DFT results

1. 2H-CuAlO2 in P63/mmc: r2SCAN+rVV10 electron effective mass 0.75 electron masses
2. LaFeIrSi2 in I-4m2: r2SCAN elongation of the equilibrium shape 1, flatness of the equilibrium shape 1.275, share of the equilibrium shape on its main form of face 41 %, mean surface energy of the equilibrium shape 1.53 J/m², formation energy of a 5 nm particle -0.591 eV per atom, sphericity of the equilibrium shape 0.95
3. Pb₃TeZr₅ (10-12) surface in P6₃/mcm, #193: r2SCAN surface energy 1.04 J/m²
4. Co₃Fe₂Ge in P-3m1, #164: r2SCAN spin polarisation of the current, negative for the minority spin 95 %, lowest plasma frequency of any direction 4.79 eV, highest plasma frequency of any direction 5.48 eV, resistivity times mean free path 15.3 10⁻¹⁶ Ω m², resistivity times mean free path, along the best axis 13.7 10⁻¹⁶ Ω m², resistivity times mean free path, along the worst axis 20.0 10⁻¹⁶ Ω m²
5. Sc3Ni2Ga9 in Immm: r2SCAN volume 16.0 Å³ per atom
6. ScMg5Pd6 in P2/m: r2SCAN computed band gap 0.00 eV
7. Cu₈Ga₇IrO₁₆ in P1, #1: r2SCAN density 6.29 g/cm³, energy above competing phases 211 meV/atom, cohesive energy 4.44 eV/atom
8. CuPd₂Ta (001) surface in Pmmn, #59: r2SCAN (remark: on (001), with the saddle 0.13 eV below the gas) barrier to splitting gaseous H2O in r2SCAN 0.00 eV
9. SnBr4 in P21/c: DD-RSH-CAM with spin-orbit coupling computed excess of the least direct gap over the band gap by DD-RSH-CAM 0.00 eV
10. InLa₅Te₄ in I4/m, #87: r2SCAN+rVV10 magnetic moment 0.00 μB per atom
11. thiourea phase V (CH₄N₂S): r2SCAN+rVV10 formation energy -0.26 eV per atom; vs observed: formation enthalpy -89.07 kJ/mol, or -0.1154 eV/atom (compiled from the NIST WebBook)
12. O₇SnV₂ in Pa-3, #205: r2SCAN density 3.27 g/cm³, energy above competing phases 0 meV/atom, cohesive energy 5.54 eV/atom
13. Cr₃GaMg₂S₈ in R-3m, #166: r2SCAN formation energy -1.19 eV per atom
14. Na₂Ni(C₃H₂O₃N₃)₄·6H₂O in P-1, #2: r2SCAN+rVV10 density 2.03 g/cm³, energy above competing phases 39 meV/atom, cohesive energy 4.78 eV/atom
15. As₅La₆Te (10-1) surface in C2/m, #12: PBEsol work function 3.35 eV
16. GeHoSi (041) surface in Cmcm, #63: LDA work function 4.49 eV